According to PBE, PbGe (P3m1) has a volume of 28.5 Å³/atom.
At the PBE level, Ag2In (P63/mmc) (under 5 GPa pressure) shows a volume of 18.6 Å³/atom.
At the SevenNet-l3i5 (machine-learned potential) level, Li2SrNb2O7 (I4/mmm) shows a volume of 12.4 Å³/atom. Experiment gives it a volume of 11.76 Å³/atom (diffraction).
At the GFN1-xTB (tight binding) level, RuO2 (P42/mnm) ((001) in-plane biaxial strain of -2.4%) shows a volume of 10.2 Å³/atom. As measured, unstrained RuO2 (P42/mnm) has a volume of 10.45 Å³/atom (diffraction).
According to PBE, CuInIr4O8 (F-43m) (+1.2% uniaxial strain parallel to [110]) has a volume of 12.6 Å³/atom.
At the PBEsol level, InB3O6 (C2) shows a volume of 12.3 Å³/atom.
According to PBE, MoRuN (I-4m2) (under 8 GPa pressure) has a volume of 11.6 Å³/atom.
At the rev-vdW-DF2 level, SnMoS4 (P3m1) (under 4 GPa pressure) shows a volume of 18.8 Å³/atom.
According to PET-OMat-S (machine-learned potential), Ir2Pt2GeSi3 (Pm) has a volume of 15.3 Å³/atom.
According to PBEsol, InBSb2 (P3m1) (under 4.5 GPa pressure) has a volume of 23.4 Å³/atom.
At the r2SCAN level, Pd4Au3Ag2Sn3 (P-3m1) (-1.2% biaxial strain in the (11-20) plane) shows a volume of 17.5 Å³/atom.
At the PBEsol level, HfPb (Pm-3m) shows a volume of 22.8 Å³/atom.